Task: estimate the LDA result for neutral Va_Mo in MoTaSe₄ [P-6m2, no. 187] (24-atom supercell, elemental reference states) (remark: doubtful: it includes the strain energy of another functional's geometry).
Answer: E_form 5.3 eV

Q: What does PBEsol give for a (100) slab of dipotassium trisulfide (K₂S₃) [Cmc2₁, no. 36] (10.7 Å thin film)?
A: The mean nearest-neighbour distance is 2.493 angstrom, the film thickness t from the outermost nuclear positions is 10.32 angstrom and the min. internuclear distance is 2.061 angstrom.

Task: estimate the PW91 result for neutral Al_Nb in ordered Nb₃Al₀.₅Ga₀.₅ [Pm-3, no. 200] (32-atom supercell, elemental reference states) (remark: doubtful: it includes the strain energy of another functional's geometry).
Answer: E_form -0.5 eV

Task: estimate the PBEsol result for a neutral N vacancy (site 7 of 8) in SiGe5N8 [Pm] (28-atom cell).
Answer: computed widest band gap in the vicinity of the Fermi level 0.770 eV and computed highest occupied to lowest unoccupied eigenvalue gap 0.000 eV

Task: estimate the B3LYP result for WSSe [P-6m2, no. 187].
Answer: computed widest band gap in the vicinity of the Fermi level 1.920 eV and computed highest occupied to lowest unoccupied eigenvalue gap 1.920 eV
Experiment gives WSSe (P3m1) an optical gap of 1.84 eV (film, 1 layer, photoluminescence band centre).

Q: What does PBEsol give for Ge3Sn2SiN8 [Pm]?
A: The shear modulus (VRH average) is 56.84 GPa, the polycrystalline Young's modulus (Hill) is 146.9 GPa and the maximum zone-centre phonon frequency ω_max of the modelled cell is 898.4 cm⁻¹.

Task: estimate the optB86b-vdW result for CaC2-type barium dioxide (remark: doubtful: it includes the strain energy of another functional's geometry).
Answer: E_f -2.2 eV per atom
Experiment gives BaO2 (I4/mmm) a formation enthalpy of -634.3 kJ/mol (single crystal, 298 K).

Q: What does HSEsol give for an atomically thin sheet of PtSnS₂Te₂ (remark: doubtful: the step to a band edge, which was taken from another method's bands, may not hold here)?
A: The computed band-gap energy is 0.0 eV.

Task: estimate the PET-MAD-S 1.6+D3(BJ) (machine-learned potential) result for a sheet of As2S3 [P-1] (1 layer).
Answer: E_f -0.1 eV per atom

Q: What does PW91 give for Pt2HgTe3 [P-3m1]?
A: The E_f is -0.3 eV per atom.

Q: What does RPBE give for an atomically thin sheet of Pt₄TeS₃Se₄ (remark: doubtful)?
A: The IP is 5.6 eV.

Task: estimate the MACE-MPA-0 (machine-learned potential) result for Al₈In₂P₅Sb₅ [Cm, no. 8].
Answer: E_f -0.3 eV per atom

Q: What does HSE06@PBE give for a rutile-type silicon(IV) oxide(110) slab (14.8 Å thin film)?
A: The computed band-gap energy is 6.0 eV.
Experimentally, bulk SiO2 (P42/mnm) has an optical gap of 8.75 eV (single crystal, 290 K, optical absorption threshold).

Q: What does PET-MAD-S 1.6 (machine-learned potential) give for neutral Va_W (next to 6 Si, 4 Ti and 2 W) in NbW₂TiSi₄ [Pmm2, no. 25] (32-atom supercell, elemental reference states)?
A: The E_form is 1.5 eV.

Q: What does PBEsol give for an AuRbS(100) slab [Cmcm, no. 63] (13.2 Å thin film)?
A: The surface energy γ is 0.2 J m⁻².

Task: estimate the PBE result for a (110) slab of sodium monosulfide (Na₂S) [Fm-3m, no. 225] (15.8 Å thin film).
Answer: electron affinity (EA) 2.2 eV